{"compound": "NbW₂Mo₄", "space_group": "#69", "method": "r2SCAN-L", "calculated VBM–CBM gap [eV]": 0.00}
{"compound": "SnAsSe₃", "space_group": "#160", "system": "2D slab, 1-layer-thick film", "method": "HSE06+D3(BJ)", "calculated VBM–CBM gap [eV]": 0.00}
{"compound": "ordered Sn₀.₅Ge₀.₅SSe", "space_group": "#11", "method": "rev-vdW-DF2", "calculated VBM–CBM gap [eV]": 0.38}
{"compound": "LiRhS2", "space_group": "P-3m1", "method": "PBEsol+DMFT", "calculated VBM–CBM gap [eV]": 1.18}
{"compound": "BaIn2O4", "space_group": "Fd-3m", "measured": "BaIn2O4 (monoclinic, P21/c): band gap 2.8 eV (powder, diffuse reflectance)", "method": "GGA-PBEsol", "calculated VBM–CBM gap [eV]": 1.61}
{"compound": "VMo", "space_group": "#129", "method": "HSE06 hybrid DFT", "calculated VBM–CBM gap [eV]": 0.00}
{"compound": "Ir₂Ni₅Ga", "space_group": "#69", "method": "HSE12s", "calculated VBM–CBM gap [eV]": 0.00}
{"compound": "YScAgZn", "space_group": "#216", "system": "(110) face, 9.8 Å thick film", "method": "DFT-LDA", "calculated VBM–CBM gap [eV]": 0.00}
{"compound": "W₂Si", "space_group": "#70", "system": "(010) face, 6.3 Å thick film", "method": "r2SCAN+SOC", "calculated VBM–CBM gap [eV]": 0.00}
{"compound": "TaW₂Mo", "space_group": "#225", "method": "HSE03+SOC", "calculated VBM–CBM gap [eV]": 0.00}
{"compound": "ordered Bi₂S₁.₅Se₁.₅", "space_group": "#26", "method": "HSE06 hybrid DFT", "calculated VBM–CBM gap [eV]": 1.63}
{"compound": "CdAlSbSe", "space_group": "#160", "system": "(112̄0) face, 10.8 Å thick film", "method": "HSE12s", "calculated VBM–CBM gap [eV]": 1.89}
{"compound": "α-Fe₂O₃", "measured": "band gap 2.0 eV (hematite (corundum type), literature experiment)", "method": "AM05", "calculated VBM–CBM gap [eV]": 0.00}
{"compound": "LuAg4", "space_group": "I4/m", "system": "(110) surface, 9.4 Å film", "method": "GGA-PBEsol", "calculated VBM–CBM gap [eV]": 0.00}
{"compound": "ordered Ga₀.₄Al₀.₅In₀.₁P₀.₄Sb₀.₆", "space_group": "#8", "method": "HSE06 hybrid DFT", "calculated VBM–CBM gap [eV]": 0.71}
{"compound": "Co₄Ni₅", "space_group": "#139", "system": "(100) face, 7.4 Å thick film", "method": "SOGGA", "calculated VBM–CBM gap [eV]": 0.00}
{"compound": "rock-salt SnSe", "space_group": "#225", "system": "(110) face, 12.6 Å thick film", "measured": "bulk SnSe (orthorhombic GeS type, Pnma): band gap 0.9 eV", "method": "HSE03", "calculated VBM–CBM gap [eV]": 0.60}
{"compound": "Ta₃W₄Mo", "space_group": "#123", "system": "(110) face, 9.0 Å thick film", "method": "GGA-PBEsol", "calculated VBM–CBM gap [eV]": 0.00}
{"compound": "AgIn4", "space_group": "I4/m", "method": "mTASK", "calculated VBM–CBM gap [eV]": 0.00}
{"compound": "Hf2Zr2S7Se", "space_group": "Cm", "system": "sheet, 2 layers", "method": "HSE06+D3(BJ)", "calculated VBM–CBM gap [eV]": 1.72}
{"compound": "Fe₂Co₂Ni₃Au₅", "space_group": "#8", "method": "r2SCAN meta-GGA", "calculated VBM–CBM gap [eV]": 0.00}
{"compound": "ordered In₀.₂₅Al₀.₇₅As₀.₅P₀.₅", "space_group": "#25", "method": "HSE06 hybrid DFT", "calculated VBM–CBM gap [eV]": 1.74}
{"compound": "Fr₂TaCl₆", "space_group": "#225", "method": "HSE06 hybrid DFT", "calculated VBM–CBM gap [eV]": 0.00}
{"compound": "Ba₄GeBr₄", "space_group": "#2", "method": "HSE06 hybrid DFT", "calculated VBM–CBM gap [eV]": 0.93}